Computed values

triclinic Cu2Mo2O5 in P-1
functional: r²SCAN
cell volume per atom: 11.6 Å³/atom

triclinic ScHf(CN2)2N in P-1
functional: HSE06+D3
cell volume per atom: 12.9 Å³/atom

InAlSe2S in I41/amd
functional: r2SCAN+rVV10
cell volume per atom: 22.8 Å³/atom

monoclinic Y5C in C2/m
functional: r²SCAN
cell volume per atom: 28.6 Å³/atom

NbVSe4 in P63/mmc
functional: r2SCAN+rVV10
cell volume per atom: 21.4 Å³/atom

Ta4V5B8 in I4/m
functional: r²SCAN
cell volume per atom: 10.4 Å³/atom

orthorhombic Fe7Mo3O18 in Cmmm
functional: r2SCAN+U
cell volume per atom: 11.9 Å³/atom

triclinic ScTeI7 in P-1
functional: r²SCAN
cell volume per atom: 43.0 Å³/atom

tetragonal NbRuIn2Sn3 in P-421m
functional: r²SCAN
cell volume per atom: 22.0 Å³/atom

orthorhombic SiNH in Pmn21
functional: r²SCAN
cell volume per atom: 11.5 Å³/atom

orthorhombic Co3SnSi in Amm2
functional: r²SCAN
cell volume per atom: 14.7 Å³/atom

tetragonal Ba4Mn2Ta2O11F in P42/mmc
functional: r²SCAN
cell volume per atom: 13.8 Å³/atom

monoclinic Be2GeON2 in C2
functional: r²SCAN
cell volume per atom: 8.4 Å³/atom

rhombohedral KSb5O12 in R3m
functional: r²SCAN
cell volume per atom: 15.3 Å³/atom

monoclinic bismuth manganite (BiMnO3) in Cc
functional: HSE06+D3
cell volume per atom: 13.5 Å³/atom

tetragonal Zr3Co2Pd2In2Sb in I-4m2
functional: BEEF-vdW
cell volume per atom: 19.7 Å³/atom

monoclinic CaBi2ZrS6 in C2/c
functional: r²SCAN
cell volume per atom: 26.8 Å³/atom

MgMoF8 in P21212
functional: r2SCAN+rVV10
cell volume per atom: 12.7 Å³/atom

GeW2S6 in P21/c
functional: r2SCAN+rVV10
cell volume per atom: 22.0 Å³/atom

orthorhombic Zr12O11 in Pmm2, spin polarization neglected
functional: r²SCAN
cell volume per atom: 13.4 Å³/atom

Co2NbMoS6 in P63/mmc
functional: r2SCAN+rVV10
cell volume per atom: 17.4 Å³/atom

cubic Ni2RhIn in F-43m
functional: r²SCAN
cell volume per atom: 13.7 Å³/atom

monoclinic lanthanum aluminate (LaAlO3) in P21/m
functional: r²SCAN
cell volume per atom: 14.1 Å³/atom
experiment: LaAlO3 (Pm-3m): volume 11.11 Å³/atom (diffraction)

trigonal Na2FeAlMo2O10 in P3m1
functional: r2SCAN+U
cell volume per atom: 13.1 Å³/atom

TeSeO in P-1
functional: r2SCAN+rVV10
cell volume per atom: 23.1 Å³/atom

rhombohedral Ag4P3 in R32
functional: r2SCAN+rVV10
cell volume per atom: 17.5 Å³/atom

tetragonal Mn8Al4B8PoO24S in P-42m
functional: r2SCAN+U
cell volume per atom: 11.9 Å³/atom

Fe3TaSe5 in P21
functional: r2SCAN+rVV10
cell volume per atom: 22.6 Å³/atom

cubic CsAg in Pm-3m
functional: r²SCAN
cell volume per atom: 43.6 Å³/atom

triclinic Ba2Mn2O5 in P1
functional: r²SCAN
cell volume per atom: 14.7 Å³/atom

monoclinic Ni3SiO5 in P21/m
functional: r2SCAN+U
cell volume per atom: 9.7 Å³/atom

monoclinic Hf2B in C2/m
functional: r²SCAN
cell volume per atom: 16.2 Å³/atom